| compound | space group | case | experiment | method | remark | result |
|---|---|---|---|---|---|---|
| monoclinic Li2MnO3 | - | - | band gap = 2.17 eV (powder, diffuse reflectance) | WC | - | theoretical maximum gap around the Fermi energy 1.881 eV; theoretical HOMO-LUMO energy gap ΔE_HL 1.881 eV |
| tetragonal Pt5HgP | P4/mmm | gold dopant on a platinum site (Au(Pt)) (12-fold site), 1 in 20 | - | r2SCAN | - | length of lattice vector a 3.946 Å; length of lattice vector c 7.184 Å; average distance from the impurity site to the 12 nearest atoms 2.900 Å; relative change in volume per atom 0.456 % |
| (1 1 0)-oriented orthorhombic Fe2PtNi surface | Pmmm | 6.4 Å film | - | PBEsol | - | mean distance to the closest neighbouring atom 2.480 Å; film thickness measured between the outermost atomic centers 4.287 Å; closest atom–atom distance 2.439 Å |
| Hf3Ta2C5 | Immm | B substituting for C (next to 2 Hf and 4 Ta), 10% B | - | PBEsol | - | length of lattice vector a 3.219 Å; cell length b 4.557 Å; length of lattice vector c 16.11 Å; average distance from the impurity site to the 6 nearest atoms 2.292 Å; relative change in volume per atom 0.868 % |
| CaMg3H8 | Immm | neutral Mg vacancy (site 2 of 2), 24-atom cell, from the pure elements | - | MACE-MPA-0 (machine-learned potential) | - | defect formation energy 2.93 eV |
| rhombohedral ordered In0.5Ga0.5AlO3 | R3 | neutral aluminum vacancy (V(Al)) (site 2 of 2), 40-atom cell, from the pure elements | - | PBE | doubtful: it includes the strain energy of another functional's geometry | defect formation energy 11.41 eV |
| (11-20)-oriented AlN surface | - | 9.4 Å film | AlN (P63mc): ionisation energy = 9.5 eV (air-exposed epitaxial film, unchanged after sputter and anneal, synchrotron ARUPS) | r2SCAN | - | E_vac − E_VBM 6.06 eV |
| AlSb | - | neutral antimony vacancy (V(Sb)), 32-atom cell | - | PBEsol | doubtful | cell spin magnetic moment 0.301 Bohr magnetons; maximum site-projected spin moment 0.012 Bohr magnetons |
| tetragonal Mo3Re | P4/mmm | neutral molybdenum vacancy (V(Mo)) (next to 4 Mo and 4 Re), 32-atom cell | - | r2SCAN | - | average outward breathing displacement of the defect's nearest neighbours -0.002 Å; maximum displacement of a host atom from its unrelaxed position 0.046 Å |
| W2MoS5Se | - | bromine dopant on a sulfur site (Br(S)) (site 4 of 5) in a sheet, 1 in 15 | - | PBEsol | doubtful | electron affinity 4.36 eV |
| TiNbMo2 | C2/m | - | - | PBE | - | near-Fermi-level density of states (DOS, window half-width ≈ 0.4 eV) 1.038 states/eV per atom |
| (1 1 1)-oriented Ni surface | - | 8.1 Å film | Ni (Fm-3m): mean surface energy = 1.94 J/m² (at melting point, in vacuum, zero creep) | LDA | doubtful: it includes the strain energy of another functional's geometry | surface formation energy 2.89 J/m^2 |